DFT results

ScZr₄ (I4/m, tetragonal) was studied in r²SCAN, where its volume equals 23.4 Å³/atom.

Ti₂Pt₂GeSn (R3m, rhombohedral) was studied in LDA, where its volume equals 17.9 Å³/atom.

Within LDA+U, ZnIn₂SnN₄ (Pmm2, orthorhombic) is found to have a volume of 14.0 Å³/atom.

Within TM, MgHfPtZn (F-43m) (+1.5% biaxial strain in the (001) plane) is found to have a volume of 16.7 Å³/atom.

Within LAK, rock-salt MgO is found to have a volume of 9.3 Å³/atom. Experimentally, MgO (Fm-3m) has a volume of 9.35 Å³/atom (300 K, diffraction).

ZrSe₂ (R3̄m, rhombohedral) (at 4 GPa) was studied in LDA, where its volume equals 22.8 Å³/atom.

Ti₃Ru (Pm3̄n, cubic) was studied in LDA, where its volume equals 14.7 Å³/atom.

Within HSE, HfZrRuZn (I4/mmm) is found to have a volume of 17.6 Å³/atom.

Within PET-MAD-S 1.6 (machine-learned potential), ZnY3N (Pm-3m) is found to have a volume of 21.7 Å³/atom.

In2Ga2As3Sb (P3m1) (+1% biaxial strain in the (0001) plane) was studied in LDA, where its volume equals 26.7 Å³/atom.

B19′ NiTi (uniaxially strained by -1% along [100]) was studied in GGA-PBEsol, where its volume equals 13.2 Å³/atom. Experiment gives unstrained NiTi (P21/m) a volume of 13.70 Å³/atom (diffraction).

Within GGA-PBEsol, Hf₂N₂S (Immm, orthorhombic) is found to have a volume of 16.2 Å³/atom.

C₅N₄ (R3c, rhombohedral) (at 0.5 GPa) was studied in r2SCAN+D4, where its volume equals 13.6 Å³/atom.

SrCa₂N₂ (P3̄m1, trigonal) was studied in LDA, where its volume equals 17.5 Å³/atom.

GaAlP₂ (P3m1, trigonal) (uniaxially strained by +1% along [112̄0]) was studied in GGA-PBEsol, where its volume equals 20.4 Å³/atom.

Within vdW-DF-C09, Cd4STe3 (Pmn21) is found to have a volume of 31.9 Å³/atom.

HfCuPd₃Zn (R3m, rhombohedral) was studied in PET-OMat-S (machine-learned potential), where its volume equals 15.9 Å³/atom.

K₂PdBr₄ (I4/mmm, tetragonal) was studied in GGA-PBEsol, where its volume equals 33.0 Å³/atom. In the lab, K2PdBr4 (P4/mmm) shows a volume of 33.79 Å³/atom (diffraction).

K2AuBr3Cl (Amm2) was studied in HISS, where its volume equals 33.5 Å³/atom.

Within GGA-PBEsol, Ni₃Al (Fm3̄m, cubic) is found to have a volume of 11.0 Å³/atom.

Within r²SCAN, VNi₅ (Cmmm, orthorhombic) is found to have a volume of 10.7 Å³/atom.

Within PET-MAD-S 1.6+D3(BJ) (machine-learned potential), Ga₂NP (Pmc2₁, orthorhombic) is found to have a volume of 15.2 Å³/atom.

Na2LiTlI4 (Cmmm) was studied in r2SCAN+D3(BJ), where its volume equals 33.5 Å³/atom.

Within optPBE-vdW, ScAu₄Zn (P1̄, triclinic) is found to have a volume of 18.2 Å³/atom.